First-principles data

| crystal | space group | case | method | remark | result | lab value |
|---|---|---|---|---|---|---|
| Rb<sub>3</sub>AsSe<sub>4</sub> | I-43m | - | PET-OMAD-S (machine-learned potential) | - | lowest optical phonon at the zone centre (negative if imaginary) 40.10 cm⁻¹ | - |
| Hf2TaSe4Te2 | P3m1 | -0.5% uniaxial strain along [1-100] | r2SCAN+D3(BJ) | - | lowest optical phonon at the zone centre (negative if imaginary) 17.71 cm⁻¹ | - |
| Sr2HfS4 | Pbam | -0.5% uniaxial strain along [010] | r2SCAN | - | lowest optical phonon at the zone centre (negative if imaginary) 18.00 cm⁻¹; mean electronic relative permittivity 5.397; long-wavelength refractive index (mean over directions) 2.323 | - |
| InVSe<sub>2</sub> (indium vanadium selenide) | P-6m2 | shear strain of +0.75% between the [0001] and [1-100] directions | PBEsol | - | lowest optical phonon at the zone centre (negative if imaginary) 18.56 cm⁻¹ | - |
| intermetallic CsRbMg<sub>2</sub>Bi<sub>2</sub> | P4mm | - | LDA | - | lowest optical phonon at the zone centre (negative if imaginary) 48.63 cm⁻¹ | - |
| Mg2Pb3 | R-3m | +1.2% shear strain between [0001] and [11-20] | PET-OMAD-S (machine-learned potential) | - | lowest optical phonon at the zone centre (negative if imaginary) 13.08 cm⁻¹ | - |
| LiScNiSi | F-43m | -1.2% biaxial strain in the (001) plane | BLYP | doubtful: the differences between the cells may be largely numerical noise or rounding | lowest optical phonon at the zone centre (negative if imaginary) 196.0 cm⁻¹ | - |
| bismuth oxyselenide | I4/mmm | shear strain of +2.4% between the [100] and [001] directions | r2SCAN | - | lowest optical phonon at the zone centre (negative if imaginary) 23.93 cm⁻¹; mean lattice thermal conductivity at 300 K 1.758 W/(m K); lattice thermal conductivity across the c axis at 300 K 2.133 W/(m K); lattice thermal conductivity along the c axis at 300 K 1.008 W/(m K); mean lattice thermal conductivity at 300 K with a single isotope of each element 1.763 W/(m K) | unstrained Bi2O2Se (I4/mmm): thermal conductivity = 1 W/(m K) (polycrystal, 295 K, measured total); unstrained Bi2O2Se (I4/mmm): thermal conductivity = 1.74 W/(m K) (single crystal, in the basal plane, 300 K, frequency-domain thermoreflectance), thermal conductivity = 0.92 W/(m K) (single crystal, along c, 300 K, frequency-domain thermoreflectance) |
| HgO2 | Pa-3 | - | PET-MAD-S 1.6 (machine-learned potential) | - | lowest optical phonon at the zone centre (negative if imaginary) 45.85 cm⁻¹ | - |
| bismuth niobate | I4<sub>1</sub>/a | - | PET-MAD-S 1.6 (machine-learned potential) | - | lowest optical phonon at the zone centre (negative if imaginary) 65.80 cm⁻¹ | - |
| C54 titanium digermanide | - | biaxially strained by +1% in the (001) plane | r2SCAN | - | lowest optical phonon at the zone centre (negative if imaginary) 92.22 cm⁻¹ | - |
| BeAl<sub>2</sub>Te<sub>3</sub>Se | P1 | uniaxially strained by +3% along [100] | r2SCAN | - | lowest optical phonon at the zone centre (negative if imaginary) 77.90 cm⁻¹; mean electronic relative permittivity 6.730; long-wavelength refractive index (mean over directions) 2.594 | - |
| Fe7Al2 | P-3m1 | +3.6% biaxial strain in the (0001) plane, other dimensions held | MACE-MPA-0 (machine-learned potential) | - | lowest optical phonon at the zone centre (negative if imaginary) 111.0 cm⁻¹ | - |
| Ca<sub>2</sub>AlF<sub>8</sub> (calcium aluminum fluoride) | C2/m | shear strain of +4.5% between the [100] and [010] directions | HSE06 | - | lowest optical phonon at the zone centre (negative if imaginary) 86.83 cm⁻¹ | - |
| intermetallic La<sub>2</sub>AgCu | Amm2 | - | PBEsol | - | lowest optical phonon at the zone centre (negative if imaginary) 68.52 cm⁻¹ | - |
| intermetallic CaAg<sub>3</sub>Zn<sub>2</sub> | Cmmm | - | PET-OMAD-S (machine-learned potential) | - | lowest optical phonon at the zone centre (negative if imaginary) 59.25 cm⁻¹ | - |
| lead monoxide | P2<sub>1</sub>3 | - | r2SCAN | - | lowest optical phonon at the zone centre (negative if imaginary) 66.25 cm⁻¹; mean lattice thermal conductivity at 300 K 5.523 W/(m K); mean lattice thermal conductivity at 300 K with a single isotope of each element 5.534 W/(m K) | PbO (phase not stated): thermal conductivity = 2.77 W/(m K) (ceramic, 310.9 K, bulk density 7.98 g/cm3) |
| In<sub>7</sub>P<sub>2</sub>As<sub>4</sub>Sb | R3m | - | r2SCAN | - | lowest optical phonon at the zone centre (negative if imaginary) 24.25 cm⁻¹; mean lattice thermal conductivity at 300 K 12.93 W/(m K); lattice thermal conductivity across the c axis at 300 K 13.65 W/(m K); lattice thermal conductivity along the c axis at 300 K 11.49 W/(m K); mean lattice thermal conductivity at 300 K with a single isotope of each element 12.97 W/(m K) | - |
| Y2NiZn | P4/mmm | - | PBEsol | - | lowest optical phonon at the zone centre (negative if imaginary) 95.27 cm⁻¹ | - |
| HfTiSnO<sub>6</sub> (hafnium titanium tin oxide) | P312 | P = 1.5 GPa | r2SCAN | - | lowest optical phonon at the zone centre (negative if imaginary) 62.12 cm⁻¹; mean electronic relative permittivity 5.045; long-wavelength refractive index (mean over directions) 2.246; birefringence (extraordinary less ordinary index) -0.206 | - |
| intermetallic BaCaCu<sub>2</sub>Zn<sub>2</sub> | P-3m1 | same cell size and shape as BaCaAg<sub>2</sub>Zn<sub>2</sub> | r2SCAN | - | lowest optical phonon at the zone centre (negative if imaginary) 42.42 cm⁻¹ | - |
| intermetallic ScPt<sub>6</sub>Cu | P4/mmm | - | PBEsol | - | lowest optical phonon at the zone centre (negative if imaginary) 81.57 cm⁻¹; resistivity from phonons at 300 K (in the basal plane) 14.10 μΩ cm; resistivity from phonons at 300 K (along c) 16.87 μΩ cm; electron-phonon coupling constant λ 0.386; electrons' mean free path at 300 K 6.051 nm | - |
| intermetallic V<sub>2</sub>TaSn | Cmcm | biaxially strained by -1.5% in the (001) plane | PBEsol | - | lowest optical phonon at the zone centre (negative if imaginary) 86.95 cm⁻¹ | - |
| MgBi<sub>2</sub>O<sub>6</sub> (magnesium bismuth oxide) | P4<sub>2</sub>/mnm | uniaxially strained by +1% along [001] | PET-OMat-S+D3(BJ) (machine-learned potential) | - | lowest optical phonon at the zone centre (negative if imaginary) -105.2 cm⁻¹ | - |
| intermetallic Nb<sub>5</sub>Hf | C2/m | uniaxially strained by -1% along [100] | r2SCAN | - | lowest optical phonon at the zone centre (negative if imaginary) 89.09 cm⁻¹ | - |
| K<sub>2</sub>SnTaO<sub>6</sub> (potassium tin tantalum oxide) | Fm-3m | - | PBEsol | - | lowest optical phonon at the zone centre (negative if imaginary) 149.3 cm⁻¹ | - |
| CaCuNiP<sub>2</sub> (calcium copper nickel phosphide) | I-4m2 | - | PBEsol | - | lowest optical phonon at the zone centre (negative if imaginary) 115.8 cm⁻¹; resistivity from phonons at 300 K (in the basal plane) 13.24 μΩ cm; resistivity from phonons at 300 K (along c) 10.51 μΩ cm; electron-phonon coupling constant λ 0.193; electrons' mean free path at 300 K 14.94 nm | - |
| antifluorite magnesium silicide | - | uniaxially strained by -3.6% along [001] | PBEsol | - | lowest optical phonon at the zone centre (negative if imaginary) 252.5 cm⁻¹ | - |
| Cd2Mg2STe3 | P3m1 | - | PBEsol | - | lowest optical phonon at the zone centre (negative if imaginary) 23.60 cm⁻¹ | - |
| ScZr<sub>2</sub>MgN (scandium zirconium magnesium nitride) | P4/mmm | same cell size and shape as ScZr<sub>2</sub>ZnN | PBEsol | - | lowest optical phonon at the zone centre (negative if imaginary) 189.5 cm⁻¹ | - |
| intermetallic Zr<sub>5</sub>Ga | Cmmm | - | HSE06 | - | lowest optical phonon at the zone centre (negative if imaginary) 101.6 cm⁻¹ | - |
| CdGa2S4 | I-4 | on the lattice of CoGa2S4 | r2SCAN | - | lowest optical phonon at the zone centre (negative if imaginary) 83.07 cm⁻¹ | - |